Hg5Se4Te in I-4m2 (-2% uniaxial strain along [001]) was studied in r2SCAN, where its V/N equals 31 Å³ per atom.
Within PBE, KHg in P-1 (ε_biax = +1.5% in the (001) plane) is found to have a density of states within about 0.2 eV of the Fermi energy of 0.466 states/eV per atom.
YAlO3 in R32 was studied in PBEsol, where its length of lattice vector a equals 5.335 Å, its lattice constant c equals 13.77 Å, its D_calc equals 4.811 g/cm3, its ⟨dNN⟩ equals 2.007 Å, its d_min(Al–first shell) equals 1.967 Å and its first-shell Al bond distance (max.) equals 1.990 Å. Experiment gives YAlO3 (orthorhombic, Pnma) a density of 5.35 g/cm³ (single crystal, undoped).
Within PBE, ordered Ta0.5Nb0.5Co2 in F-43m (ferromagnetic) is found to have a density of states within about 0.2 eV of the Fermi energy of 1.510 states/eV per atom, a spin polarisation of the electronic states near the Fermi level of -6.17 % and a maximum site-projected spin moment of 0.153 μ_B.
Within rVV10, SnCdSeTe in R3m is found to have a D_calc of 6.307 g/cm3, a ⟨dNN⟩ of 3.005 Å, a length of lattice vector a of 4.353 Å, a lattice constant c of 21.07 Å and a ⟨dNN⟩ (Cd site, 6-fold coordination) of 3.008 Å.
Within MACE-MPA-0 (machine-learned potential), HfTa2NbO8 in Imm2 is found to have a formation energy from the elements of -2.9 eV/atom.
Within PET-OMat-S+D3(BJ) (machine-learned potential), Cd3Zn3STe5 in P3m1 is found to have an elastic stiffness coefficient c44 of 14.31 GPa, a Poisson's ratio (Voigt–Reuss–Hill average) of 0.338, a polycrystalline longitudinal elastic wave velocity vl of 3.486 km/s, a polycrystalline transverse sound velocity of 1.726 km/s and an elastic Debye temperature θD of 186.1 K.
Within PBEsol, Cs4Au6S5 in P31m is found to have a V/N of 32 Å³ per atom. In the lab, it shows a volume of 32.04 Å³/atom (diffraction).
Within r2SCAN, an atomically thin sheet of BiSbSeTe2 (remark: doubtful) is found to have an E_vac − E_CBM of 4.5 eV.
ordered Zr0.5Hf0.5O2 in R-3m (constrained to the ZrTiO4 lattice) was studied in LDA, where its calculated direct gap Eg,dir equals 3.869 eV.
In2As2AlP5 in R3m was studied in PET-OMat-S (machine-learned potential) (remark: without LO-TO splitting), where its maximum zone-center phonon frequency (no LO-TO splitting) equals 398 cm-1.
Within MS2, V2ReRu in Fm-3m is found to have a density of states within about 0.2 eV of the Fermi energy of 0.967 states/eV per atom.
Within PBEsol, HfNbN2 in P4/mmm is found to have a density of states within about 0.2 eV of the Fermi energy of 0.422 states/eV per atom, a polycrystalline shear modulus in the Voigt-Reuss-Hill approximation of 163.3 GPa, a Hill Young's modulus EH of 416.9 GPa, an elastic stiffness coefficient c11 of 520.6 GPa, an elastic stiffness coefficient c12 of 293.4 GPa and an elastic stiffness coefficient c13 of 124.6 GPa.
Within PBE, LaPtMnGe2 in P4/nmm is found to have a maximum site-projected spin moment of 2.850 μ_B.
Within PBEsol, BaSrHf2O6 in P4/mmm (+2% strain along the [001] axis, no transverse cell relaxation) is found to have an energy relative to the unstrained structure of 5.535 meV per atom and a uniaxial stress σ (positive in tension) of 6.367 GPa.
Ti4Co7Ge3Si3 in R3m (P = 8 GPa) was studied in vdW-DF-cx, where its density of states within about 0.4 eV of the Fermi energy equals 0.709 states/eV per atom.
zinc blende TaC was studied in r2SCAN (remark: without LO-TO splitting), where its maximum zone-center phonon frequency (no LO-TO splitting) equals 642 cm-1.
In2Si2O7 in C2/m (+2.25% biaxial strain in the (100) plane) was studied in PBE, where its first-shell In bond distance (max.) equals 2.286 Å and its lattice strain perpendicular to the (100) planes equals -1.938 %.
CdHg2ZnTe4 in Pmm2 was studied in SevenNet-0 (machine-learned potential), where its lowest zone-centre optic mode frequency (negative when imaginary) equals 23.45 cm-1.
Within PBE, CuRu3 in R-3m is found to have a density of states within about 0.2 eV of the Fermi energy of 0.889 states/eV per atom.
Within PBEsol, rock-salt ZrN in Fm-3m (-1.5% biaxial strain in the (001) plane) is found to have a D_calc of 7.581 g/cm3, a ⟨dNN⟩ of 2.243 Å, a d_min(Zr–first shell) of 2.243 Å, a first-shell Zr bond distance (max.) of 2.291 Å and a lattice strain perpendicular to the (001) planes of 0.594 %. Experiment gives unstrained ZrN (fcc, Fm-3m) a density of 7.09 g/cm³.
Within r2SCAN, Ag2Ni2OF6 in Fd-3m is found to have a magnetic moment per atom of 0.0 μ_B/atom.
Ba2ZrSnO6 in P4/mmm (P = 12 GPa) was studied in GLLB-SC, where its calculated VBM–CBM gap equals 6.4 eV. As measured, BaZr0.5Sn0.5O3 (alloy, Pm-3m) at ambient pressure has a band gap of 4.2 eV (UV-vis diffuse reflectance at room temperature).
Within SevenNet-l3i5+D3(BJ) (machine-learned potential), ScAlO3 in R3c (-1.2% [0001] uniaxial strain) is found to have a V/N of 10 Å³ per atom. Experiment gives unstrained ScAlO3 (Pnma) a volume of 9.30 Å³/atom (283 K, diffraction).